How well do first-principles methods describe Ag4TeO4S (P213)?

Lattice constant a
- calculated, r2SCAN: 8.74 Å
- calculated, PBEsol: 8.646 Å
- lab: 8.626 Å (powder X-ray diffraction)